Computed values

Si2CN4 (space group Aea2), -4.5% biaxial strain in the (010) plane | PBEsol | conduction-band effective mass: 0.77 m0
InB4AsPSb3 (space group P1) | WC | calculated VBM–CBM gap: 0.00 eV
Y-Hf-Pt compound YHfPt$_{2}$ (space group P4/mmm) | PBEsol | volume per atom: 19.4 A^3/atom
Co-Pt-Pd-Ni compound CoPtPdNi (space group P2/m) | LDA | net magnetic moment μ: 0.82 μB/atom
GdCo$_{2}$Ge$_{2}$ (gadolinium cobalt germanide) (space group I4/mmm), strained +4.5% in shear between [001] and [100] | PBEsol+DMFT | max. long-lived d moment (PM state): 0.189 Bohr magnetons | largest unscreened (instantaneous) d-shell local moment: 1.413 Bohr magnetons | mass enhancement m*/m: 1.322
PdCuSn4 (space group P4/mmm) | LDA | calculated VBM–CBM gap: 0.00 eV
Pd-Cu-In compound Pd$_{6}$CuIn$_{2}$ (space group C2/m) | PET-OMat-S (machine-learned potential) (remark: without LO-TO splitting) | highest Γ-point phonon frequency: 187 cm^-1
Ru-Rh compound RuRh (space group P-3m1), +1% uniaxial deformation along [11-20] | optB88-vdW | average DOS within approximately ±0.2 eV of the Fermi level: 1.188 states/eV per atom
AsS$_{2}$ (space group C2/m), +2% uniaxial deformation along [010], cell otherwise fixed | rev-vdW-DF2 | hole conductivity effective mass (directional harmonic mean): 0.441 m0 | ΔE vs. the undeformed cell: 2.316 meV atom⁻¹ | uniaxial stress (+ tensile, − compressive): 1.648 GPa
Ta-Mo compound Ta$_{4}$Mo$_{3}$ (space group C2/m), +0.5% isotropic strain within the (001) plane | PBEsol | average DOS within approximately ±0.2 eV of the Fermi level: 0.688 states/eV per atom | ΔE vs. the undeformed cell: 0.942 meV atom⁻¹ | mean in-plane stress σ$_{∥}$ (positive = tensile): 1.959 GPa
PbZrO3 (space group P4mm) | PET-OMAD-S (machine-learned potential) | volume per atom: 14.4 A^3/atom [expt.: PbZrO3 (Pbam): volume 14.27 Å³/atom (100 K, diffraction)]
GaAlBAs$_{3}$ (space group Cm), using the GaAlBP$_{3}$ cell parameters | M06-SX | calculated VBM–CBM gap: 1.21 eV